orthorhombic TiNiSi3 (#65) by r²SCAN+rVV10 → mean atomic volume 14.1 Å^3/atom
L21 Ni2CuSn, under uniaxial strain of +3% in the [110] direction by r2SCAN → mean atomic volume 13.0 Å^3/atom; vs expt.: unstrained Ni2CuSn (Fm-3m): volume 13.05 Å³/atom (diffraction)
BiAlPAs (Cm) by evGW0@r²SCAN → calculated Eg^dir 1.165 eV
monoclinic Sc2V2O7 (#12), collinear AFM, moments changing sign from one (110) plane to the next by HSE06 → calculated Eg^dir 2.527 eV, largest single-site spin moment (m_max) 0.898 μB